Sr2CoWO6 (P21/c): theory against experiment

Volume
- lab: 12.39 Å³/atom (diffraction)
- calculated, r²SCANh: 12.35 Å³/atom
- calculated, r²SCAN+U: 12.5 Å³/atom
- calculated, PBE+U: 12.97 Å³/atom